Calculated properties

Formula & Space group & System & Functional & Remark & Result & experimental value \\
\hline
Fe₅Pd & No. 164 & - & WC & - & mean density of states in a window of roughly ±0.2 eV centred on EF 0.961 states/eV per atom; near-EF spin polarization -57.22 %; largest local magnetic moment (spin contribution) 2.774 μ_B & - \\
Rh₂Pt₅ & No. 12 & +2% uniaxial strain along [100], other dimensions held & DFT (r2SCAN) & - & mean density of states in a window of roughly ±0.2 eV centred on EF 1.836 states/eV per atom; E_strained − E_unstrained 6.479 meV per atom; uniaxial stress (tension positive) 6.764 GPa & - \\
W₃Mo₂ & No. 69 & +0.75% uniaxial strain along [001] & DFT (r2SCAN) & - & mean density of states in a window of roughly ±0.2 eV centred on EF 0.474 states/eV per atom; uniaxial stress (tension positive) 2.678 GPa & - \\
SbBPAs & No. 160 & - & r2SCAN-L & - & mean density of states in a window of roughly ±0.2 eV centred on EF 0.233 states/eV per atom; mean carrier speed at the Fermi energy 12.53 10⁵ m/s & - \\
Co₂Ni₃Pd₃ & No. 10 & +2% uniaxial strain along [010], other dimensions held & DFT (r2SCAN) & - & mean density of states in a window of roughly ±0.2 eV centred on EF 0.999 states/eV per atom; near-EF spin polarization -72.89 %; largest local magnetic moment (spin contribution) 2.059 μ_B & - \\
PuAl₂ & No. 227 & - & optB86b-vdW+SOC & not the ground state; doubtful: the average over energy may be far from the value at the Fermi level itself, and can even change the other way & mean density of states in a window of roughly ±0.2 eV centred on EF 1.882 states/eV per atom & - \\
B2 iron rhodium & No. 221 & - & vdW-DF-cx & - & mean density of states in a window of roughly ±0.2 eV centred on EF 1.086 states/eV per atom; mean carrier speed at the Fermi energy 2.989 10⁵ m/s; near-EF spin polarization -80.80 %; VRH shear modulus G 78.37 GPa; aggregate Young's modulus Y (VRH) 208.5 GPa; C11 267.6 GPa & Young's modulus = 170 GPa (measured Young's modulus) \\
V₂WSi₆ & No. 21 & - & DFT (PBEsol) & - & mean density of states in a window of roughly ±0.2 eV centred on EF 0.465 states/eV per atom; VRH shear modulus G 163.9 GPa; aggregate Young's modulus Y (VRH) 387.4 GPa; ν_VRH 0.182; longitudinal sound speed in the polycrystalline material 8.014 km s⁻¹; shear sound speed (polycrystalline) 4.996 km s⁻¹ & - \\
TaNiGa & No. 63 & - & EV93 & - & mean density of states in a window of roughly ±0.2 eV centred on EF 0.420 states/eV per atom & - \\
ZrIr₂Au & No. 123 & +2% uniaxial strain along [001], other dimensions held & v2-sregTM & - & mean density of states in a window of roughly ±0.2 eV centred on EF 0.796 states/eV per atom; mean carrier speed at the Fermi energy 3.204 10⁵ m/s & - \\
D022 ZrAl3 & I4/mmm & - & OFR2 & - & mean density of states in a window of roughly ±0.2 eV centred on EF 0.340 states/eV per atom; mean carrier speed at the Fermi energy 6.004 10⁵ m/s & - \\
Ca₄NiCu₃ & No. 25 & - & DFT (PBEsol) & - & mean density of states in a window of roughly ±0.2 eV centred on EF 0.459 states/eV per atom & - \\